Compound & Symmetry & Case & Theory & Remark & Result & expt. \\
\hline
Sr-Cu-Al compound SrCu$_2$Al$_9$ & P6/mmm & - & GGA-PBEsol & - & volume per atom 18.0 Å³/atom & - \\
NaLiCdO$_2$ (sodium lithium cadmium oxide) & P3m1 & - & GGA-PBEsol & - & volume per atom 12.4 Å³/atom & - \\
Ta & Im-3m & -1.5% biaxial strain in the (111) plane & optB86b-vdW & - & density of states N(E) averaged over approximately E$_F$ ± 0.2 eV 1.365 states/eV per atom; avg. Fermi velocity v$_F$ 5.912 10⁵ m/s; free-carrier plasma energy averaged over all directions 9.073 eV; ab-plane unscreened plasma frequency 9.060 eV; c-axis Drude plasma frequency 9.100 eV; orientationally averaged ρλ figure of merit 4.120 10⁻¹⁶ Ω m² & unstrained Ta (Im-3m): plasma energy = 7.2 eV (295 K, Drude fit), plasma energy = 6.2 eV \\
CsRbLiAlH$_6$ & P3m1 & - & r²SCAN & - & ε$_s$ 7.5 & - \\
GaAl5P6 & P-4m2 & at 1 GPa & GW (G0W0@HSE06) & - & computed minimum vertical band gap 2.459 eV & - \\
Ga4AlAsBi4 & R3m & - & rev-vdW-DF2 & doubtful: it includes the strain energy of another functional's geometry & E$_{form}$ 0.02 eV per atom & - \\
TaRuNiCu & Pmmm & - & DFT-LDA & - & volume per atom 12.8 Å³/atom & - \\
TiFe & Cmmm & on the lattice of MnFe & PBEsol+DMFT & - & computed E$_g$ 0.00 eV & unstrained TiFe (CsCl type, Pm-3m): band gap = 0 eV (a metal, no gap) \\
ordered In$_{0.5}$Ga$_{0.5}$P$_{0.75}$As$_{0.25}$ & Cmm2 & at the lattice parameters of In$_2$Ga$_2$P$_3$Sb & HSE & - & computed minimum vertical band gap 1.069 eV & - \\
CsYHgF$_6$ (cesium yttrium mercury fluoride) & P312 & uniaxially strained by -1% along [0001] & PET-MAD-S 1.6 (machine-learned potential) & - & volume per atom 22.3 Å³/atom & - \\
CsTiO$_6$Br & P312 & at the lattice parameters of CsTiO$_6$I & HSE & - & computed minimum vertical band gap 2.573 eV & - \\
Al4NP2As & Cm & on the lattice of Ga4NP2As & evGW0@r2SCAN & - & computed minimum vertical band gap 1.524 eV & - \\
MgGeF6 & Fm-3m & - & SOGGA & - & bulk modulus K 85 GPa & - \\
AuCu2In & P4/mmm & - & GGA-PBEsol & - & bulk modulus K 137 GPa & - \\
Cd-Nb-Ir compound CdNbIr$_2$ & P4/mmm & - & r²SCAN & - & density of states N(E) averaged over approximately E$_F$ ± 0.2 eV 0.621 states/eV per atom; avg. Fermi velocity v$_F$ 5.765 10⁵ m/s & - \\
blue gold (AuIn$_2$) & - & - & GGA-PBEsol & - & volume per atom 23.4 Å³/atom & volume = 22.91 Å³/atom (diffraction) \\
SrAgIn$_2$Ge (strontium silver indium germanide) & I4mm & - & MS-B86bl & - & density of states N(E) averaged over approximately E$_F$ ± 0.2 eV 0.248 states/eV per atom & - \\
Co-Ag-Cu compound Co$_3$Ag$_2$Cu & C2/m & at the lattice parameters of Co$_3$Ag$_2$Al & BEEF-vdW & - & density of states N(E) averaged over approximately E$_F$ ± 0.2 eV 0.911 states/eV per atom; spin polarization ratio near the Fermi energy -69.02 %; highest spin moment of any atom 1.777 μ_B & - \\
Ti-Cd-Cu compound Ti$_6$Cd$_2$Cu & Fmmm & - & optPBE-vdW & doubtful: the cell and its end members may not have kept one structure & E$_{mix}$ (ref. Ti$_2$Cd and Ti$_2$Cu, both I4/mmm) 35.12 meV atom⁻¹ & - \\
MgPbSn$_4$Se$_3$S$_3$ & P2/m & - & vdW-DF2 & - & directional harmonic mean hole mass ⟨1/m$_h$*⟩⁻¹ 0.176 m0; highest zone-center phonon frequency of the computed cell 214.4 cm⁻¹ & - \\
NaZnAsO4 & I-4 & - & r2SCAN+D4 & without LO-TO splitting & maximum zone-center phonon frequency (no LO-TO splitting) 838 cm⁻¹ & - \\
CrNiSe$_2$ (chromium nickel selenide) & P$\bar{3}$1m & at the lattice parameters of TiCrSe$_2$ & GGA-PBEsol & - & average distance from each atom to its closest neighbor 2.563 angstrom; mean bond length between the Ni site and its 6 nearest neighbours 2.565 angstrom & - \\
Rb2Zn2OSeS & Cm & - & GAM & - & volume per atom 24.8 Å³/atom & - \\
Ru-Ir compound Ru$_7$Ir & Fmm2 & - & r²SCAN & - & density of states N(E) averaged over approximately E$_F$ ± 0.2 eV 0.755 states/eV per atom & - \\